DFT results

| compound | symmetry | case | theory | remark | result | measured |
|---|---|---|---|---|---|---|
| half-Heusler NiHoSb | - | - | rev-vdW-DF2 | - | lattice constant a 6.289 Å | a = 6.29 Å (diffraction) |
| orthorhombic InBiBa2S5 | #36 | after r2SCAN+rVV10 structural relaxation | QSGW with the vertex | - | calculated band gap 2.77 eV | band gap = 1.55 eV (UV-vis-NIR optical absorption) |
| monoclinic GdNO5H2 | #4 | - | r2SCAN | - | magnetic moment 0.78 μB/atom | - |
| B2 TiNi | Pm-3m | - | LDA | - | elastic constant C33 201 GPa; elastic constant C44 52.2 GPa; elastic constant C66 52.2 GPa | C44 = 40 GPa (B2) |
| tetragonal Na3PS4 | P-421c | - | HSE06 | the highest polar mode's | TO phonon at Γ 576 cm⁻¹ | - |
| hexagonal PbRh | #191 | - | PBEsol | - | lattice constant a 5.664 Å; lattice constant c 4.440 Å | a = 5.678, c = 4.428 Å (diffraction) |
| coulsonite (V2FeO4) | - | - | vdW-DF3-opt2 | - | magnetic moment 0.00 μB/atom | saturation moment per atom = 0.279 μB (spinel, 4.2 K) |
| perovskite ScPrO3 | - | after r2SCAN+rVV10 structural relaxation | r2SCAN | of the electrons alone, at long wavelengths | refractive index 2.14; birefringence 0.0529 | ScPrO3 (Pnma): refractive index = 2.15 (film, at 400 nm, ellipsometry) |
| C14 Fe2Nb | - | - | PBE+D3 | - | magnetic moment 0.13 μB/atom | - |
| trigonal CaI2 | #164 | - | revPBE | it relaxed far from the starting structure | formation energy -1.65 eV/atom | formation enthalpy = -535.9 kJ/mol, or -1.851 eV/atom (298 K) |
| Na2Mg(CO3)2 | R-3 | - | BEEF-vdW | - | elastic constant C33 90.6 GPa; elastic constant C44 19.6 GPa; elastic constant C66 60.9 GPa | - |
| lacunar spinel V4GaSe8 | #216 | - | PBEsol | - | volume 19.5 Å³/atom | volume = 20.02 Å³/atom (diffraction) |
| NbIr | P4/mmm | - | vdW-DF2 | - | volume 17.2 Å³/atom | volume = 15.65 Å³/atom (diffraction) |
| chalcopyrite GaCuSe2 | #122 | - | revPBE+D3 | - | calculated band gap 0.30 eV | band gap = 1.67 eV (chalcopyrite, direct) |
| monoclinic V2CaO6 | #12 | - | r²SCAN0 | - | lattice constant a 10.123 Å; lattice constant b 3.624 Å; lattice constant c 7.079 Å; cell angle β 103.28 degrees | a = 10.049, b = 3.671, c = 7.033 Å (powder XRD, on the paper's own axes) |
| BeTe | F-43m | - | revPBE+D3 | - | electronic permittivity 7.51 | electronic permittivity = 7 (zinc blende, 298 K, infrared reflection) |